Computed values

Calculations on Ce3TiO8 [C2/m] with PBEsol yield a lowest optical phonon frequency at Γ (imaginary shown as negative) of -283.6 1/cm.
With LDA, we obtain for ordered W<sub>0.75</sub>Mo<sub>0.25</sub>Te<sub>2</sub> [P-6m2] (biaxially strained by +3% in the (0001) plane) a calculated E<sub>g</sub> (direct) of 0.691 eV.
With r2SCAN, we obtain for ordered BaSi<sub>1.5</sub>Ge<sub>0.5</sub> [Imm2] (+3% [010] uniaxial strain, lateral dimensions fixed) a DOS near E<sub>F</sub> (about ±0.2 eV) of 0.313 states/eV per atom.
With PBE+U, we obtain for ordered Ba<sub>0.5</sub>Sr<sub>0.5</sub>Hf<sub>0.5</sub>Ti<sub>0.5</sub>O<sub>3</sub> [F-43m] (5 GPa) a calculated band gap of 2.80 eV.
Calculations on Heusler Co<sub>2</sub>MnGa with PBEsol yield a bulk elastic modulus of 220 GPa.
With rVV10, we obtain for AuO<sub>2</sub> [Fd-3m] a mean atomic volume of 16.9 Å3/atom.
With PBE, we obtain for a 2D form of ordered GaSbS<sub>1.5</sub>TeSe<sub>0.5</sub> (remark: doubtful) an ionization energy of 4.66 eV.
Calculations on Ge<sub>2</sub>SiN<sub>4</sub> [Cc] (biaxially strained by -1.5% in the (001) plane) with PBEsol yield a calculated band gap of 2.67 eV.
Calculations on hcp Al [P63/mmc] with revTPSS yield a mean atomic volume of 16.2 Å3/atom. In experiments on Al (Fm-3m), the volume is 16.60 Å³/atom (diffraction).
Calculations on ordered HgSe<sub>0.4</sub>Te<sub>0.6</sub> [Cm] with MACE-MPA-0+D3(BJ) (machine-learned potential) yield a bulk elastic modulus of 40 GPa.
With PBEsol, we obtain for CdZrO3 [Pm-3m] a formation energy of -2.15 eV per atom.
Calculations on V2Ni21C6 [Fm-3m] with PBE yield a formation energy of 0.08 eV per atom.